Zn3Sb2P4 (space group P-43m, No. 215) by MACE-MPA-0 (machine-learned potential) (remark: without LO-TO splitting) -> highest zone-center phonon 250 cm-1
carborundum (SiC) (space group P-6m2, No. 187), +1% uniaxial strain along [1-100] by rev-vdW-DF2 -> volume 14 Å³/atom [expt.: unstrained SiC (24-layer polytype, R3m): volume 10.37 Å³/atom (diffraction)]
AgAu2N (space group P4/mmm, No. 123) by GGA-PBEsol -> volume 19 Å³/atom
β-zirconium chloronitride, -3% biaxial strain in the (0001) plane by DFT-LDA -> volume 16 Å³/atom [expt.: unstrained ZrNCl (R-3m): volume 17.29 Å³/atom (diffraction)]
LiPdIn2 (space group Fm-3m, No. 225) by MACE-MPA-0 (machine-learned potential) (remark: without LO-TO splitting) -> highest zone-center phonon 287 cm-1
Lu3Co6Ni2Ga (space group P63/mmc) by GGA-PBE -> volume 14 Å³/atom
CdInAlO4 (space group R3m, No. 160), +2.25% shear strain between [11-20] and [0001] by GGA-PBE (remark: doubtful) -> hole mass (harmonic mean over directions) 2.744 m_e
TiSiC2 (space group P3m1, No. 156), +2% biaxial strain in the (0001) plane by MACE-MPA-0+D3(BJ) (machine-learned potential) -> volume 12 Å³/atom
ZrPbS4 (space group P3m1, No. 156) by rSCAN (remark: doubtful: it includes the strain energy of another functional's geometry) -> formation energy -0.9 eV/atom
ordered In0.75Ga0.25Sb (space group R3m, No. 160) by MACE-MPA-0 (machine-learned potential) -> formation energy -0.1 eV/atom
Ti2HfCN2 (space group I4/mmm, No. 139) by r2SCAN+D3(BJ) -> volume 10 Å³/atom
MoSSe, 2D form by HSE06@PBE (remark: doubtful) -> ionization potential 6.2 eV
Hf3NbO8 (space group P-4m2, No. 115) by MACE-MPA-0 (machine-learned potential) (remark: without LO-TO splitting) -> highest zone-center phonon 682 cm-1
CoPdGeSi (space group Pmn21, No. 31) by r²SCAN (remark: doubtful: it includes the strain energy of another functional's geometry) -> formation energy -0.3 eV/atom
Ti4CN3 (space group Pmmm, No. 47), +4.5% biaxial strain in the (001) plane by GGA-PBEsol -> density of states within about 0.2 eV of the Fermi level 0.387 states/eV per atom, energy relative to the unstrained cell 65.33 meV/atom, mean in-plane stress, positive in tension 23.68 GPa
TlI, sheet, +0.5% biaxial strain in its plane by DFT-LDA -> electron effective mass 0.21 m_e